Computed values

Ga2AsP (space group Pca21), 2 + 2 superlattice by r2SCAN-L -> calculated band-gap energy 1.3 eV [experiment: Ga2AsP (alloy, F-43m): band gap 2.0 eV (300 K)]
MgZnSn$_2$Sb$_4$ (space group I$\bar{4}$), superlattice period 3 + 3 by GW (G₀W₀@r2SCAN) -> calculated band-gap energy 0.7 eV